DFT results

ThFe4P12 in Im-3, neutral Fe-on-P antisite, 34-atom cell / DD-r2SCANH / calculated widest gap near the Fermi level 0.568 eV / calculated gap between filled and empty levels 0.568 eV / net spin moment of the cell 1 μB / largest spin moment on one atom 1.945 μB
Rb2SeCl6 in Fm-3m, W substituting for Se, 1 in 4 / N12 / net spin moment of the cell 1.999 μB / largest spin moment on one atom 1.437 μB
CaMg5Se6 in C2/m, (010) surface, 5.9 Å film / N12 / calculated band gap 0.00 eV
ScRh2NiB in P4/mmm, neutral vacant Ni site, 30-atom host supercell, chemical potentials taken from the elemental phases / PET-OMat-S (machine-learned potential) / defect formation energy 1.05 eV
TiNiCuAl in F-43m / HSE06 (remark: doubtful: it includes the strain energy of another functional's geometry) / energy of formation -0.49 eV/atom
LaYCu2 in Fm-3m / r2SCAN / density of states within about 0.4 eV of the Fermi level 0.762 states/eV per atom
NaPdPS4 in Fmmm, neutral P-on-S antisite, 28-atom cell / r2SCAN / net spin moment of the cell 1 μB / largest spin moment on one atom 0.289 μB
MgSb2F8 in C2/m, nanosheet, 1 ML / rVV10 / electron affinity 1.92 eV
Sc2In2GaN5 in Immm, (010) surface, 9.1 Å film / PBEsol / calculated smallest direct gap 0.967 eV
WCrMn4 in F-43m, Ni substitutional on Cr, 1 of 4 replaced / r2SCAN / density of states within about 0.4 eV of the Fermi level 1.172 states/eV per atom
Pt3Cu4 in C2/m / PBEsol / energy of formation -0.10 eV/atom
FrPbCO3F in P-6m2, (11-20) surface, 8.1 Å film / PET-MAD-S 1.6 (machine-learned potential) (remark: doubtful: the cells may differ in a second way, such as a distortion that only some of them made, so their differences needn't come from the stated change) / surface energy 0.27 J/m2
ZrTiTe4 in P2/m, neutral vacant Te site (next to 2 Ti and 1 Zr), periodic cell with 24 atoms / r2SCAN+D3(BJ)-ATM / density of states within about 0.4 eV of the Fermi level 0.469 states/eV per atom
Mg2Cd4Se3Te3 in Cm, neutral vacant Se site (site 2 of 3), 36-atom host supercell, chemical potentials taken from the elemental phases / WC (remark: doubtful: it includes the strain energy of another functional's geometry) / defect formation energy 3.31 eV
Zn5SSe4 in I-4, I substitutional on Se, 1 of 16 replaced / r2SCAN / lattice constant a 8.956 Å / lattice constant c 5.665 Å / mean distance from the doped site to its 4 nearest neighbours 2.809 Å / change in volume per atom 3.002 %
Pb6Te3SeBr4 in P1 / r2SCAN / energy of formation -0.80 eV/atom
(110) α-PbO2-type stannic oxide surface in Pbcn, film thickness 3.7 Å / HSE06 / surface energy 1.17 J/m2
Be2Ru in P63/mmc, neutral Be vacancy (site 2 of 2), 36-atom cell / HSE06 / density of states within about 0.4 eV of the Fermi level 0.482 states/eV per atom
lithium orthoniobate (Li3NbO4) in I-43m, Zn substitutional on Nb, 1 of 4 replaced / PBEsol / calculated widest gap near the Fermi level 3.295 eV / calculated gap between filled and empty levels 0.000 eV
Pd9CuIn2 in P4/mmm, neutral Cu-on-Pd antisite (site 2 of 4), 24-atom cell, from the pure elements / PBEsol / defect formation energy 0.23 eV
Ti5Al2N3 in R-3m / HSE06 / density of states within about 0.4 eV of the Fermi level 0.359 states/eV per atom
silver mercury iodide (Ag2HgI4) in I-42m, (101) face, film thickness 22.6 Å / r2SCAN / calculated band gap 1.74 eV; vs experimental value: Ag2HgI4 (I-4): band gap 2.45 eV (nanostructure, diffuse reflectance)
VPtS4 in C2/m, neutral S-on-Pt antisite, 36-atom cell / r2SCAN / density of states within about 0.4 eV of the Fermi level 0.262 states/eV per atom / spin polarisation near the Fermi level 57.88 % / net spin moment of the cell 6.095 μB / largest spin moment on one atom 1.300 μB
AgZn7Ga4 in P-3m1, neutral Ag vacancy, 48-atom cell, from the pure elements / r2SCAN / defect formation energy 0.56 eV
Cs2AuBr7 in I4/mmm, (100) surface, 8.0 Å film / r2SCAN / surface energy 0.09 J/m2
Ti3Mn3Cr2 in R-3m / optB88-vdW / density of states within about 0.4 eV of the Fermi level 0.972 states/eV per atom
Pt2Se3 in C2/m, neutral interstitial Se, periodic cell with 30 atoms / HSE06+D3(BJ) / density of states within about 0.4 eV of the Fermi level 0.187 states/eV per atom
CsYbS2 in R-3m, (11-20) surface, 5.9 Å film / HSE06 (remark: 4f levels left out) / calculated smallest direct gap 2.776 eV
MgCd5Te6 in P-4m2, Cl substitutional on Te (site 1 of 3), 1 of 12 replaced / HSE06 (remark: doubtful: it includes the strain energy of another functional's geometry) / substitution energy 0.87 eV
In3Al2NP4 in Cm, neutral vacant Al site (next to 1 N), 30-atom host supercell, chemical potentials taken from the elemental phases / PET-OMat-S (machine-learned potential) / defect formation energy 3.16 eV
BaCa3Ir in R-3m, Cs substituting for Ba, 1 in 7 / PBEsol / density of states within about 0.4 eV of the Fermi level 0.770 states/eV per atom
(001) rock-salt scandium arsenide surface, film thickness 13.5 Å / r2SCAN / calculated band gap 0.00 eV; vs experimental value: bulk ScAs (Fm-3m): band gap 0 eV (metallic, no gap)